DFT results

When Pd4SnN4 [P-43m] is calculated with GGA-PBEsol, the density is 7.885 g/cm³, the mean distance to the nearest neighbour is 2.154 Å, the lattice constant a is 5.019 Å and the mean distance from the Pd site to its 4 nearest neighbours is 2.204 Å.

We ran PET-OMat-S (machine-learned potential) on TaNbN2 [Pmm2] and found that its formation energy is -1.17 eV/atom.

When Sc2NbVAl4Sb4 [C222] (-0.8% isotropic strain within the (010) plane) is calculated with GGA-PBE, the density of states within about 0.4 eV of the Fermi level is 0.538 states/eV per atom.

When Na2MgV2O7 [P-421m] is calculated with PBE+U, the formation energy is -2.50 eV/atom.

When rock-salt iron(II) oxide (biaxially strained by +1% in the (001) plane, cell otherwise fixed) is calculated with LAK, the density of states within about 0.2 eV of the Fermi level is 0.592 states/eV per atom, the mean Fermi velocity is 3.397 10⁵ m/s, the spin polarisation near the Fermi level is -99.89 % and the largest spin moment on one atom is 3.700 μB. When FeO (Fm-3m) is measured, the ordered moment is 4.03 μB (for Fe, for the composition Fe₀.₉₉O, at 8 K, by neutron diffraction, on a powder).

We ran GGA-PBEsol on a free-standing 2D crystal of VSnSe4 (uniaxial strain of -2% in the sheet plane, transverse to the shortest primitive vector) and found that its density of states within about 0.2 eV of the Fermi level is 0.456 states/eV per atom, its energy relative to the unstrained cell is 3.268 meV/atom and its uniaxial stress, positive in tension is -1.360 N/m.

We ran r²SCAN on GaAlP2 [P3m1] (uniaxially strained by -2% along [11-20]) and found that its volume is 20.2 Å³/atom.

When YMnSe3 [P63/mmc] is calculated with GGA-PBE (remark: doubtful), the density of states within about 0.2 eV of the Fermi level is 0.214 states/eV per atom, the spin polarisation near the Fermi level is 85.70 % and the largest spin moment on one atom is 3.666 μB.

When CdGeSe2 [I4/mcm] is calculated with DFT-LDA (remark: doubtful: it includes the strain energy of another functional's geometry), the formation energy is -0.03 eV/atom.

We ran PET-OMat-S (machine-learned potential) on altaite (lead telluride) and found that its bulk modulus is 37 GPa. When it is measured, the bulk modulus is 41.1 GPa (303 K).

We ran GGA-PBE on a sheet of SnSe2 (-1.2% biaxial strain in its plane) and found that its ionization potential is 5.93 eV.

We ran SevenNet-l3i5 (machine-learned potential) on Au3Cu5O4 [C2] and found that its lowest optical phonon at the zone centre (negative if imaginary) is 14.72 cm⁻¹.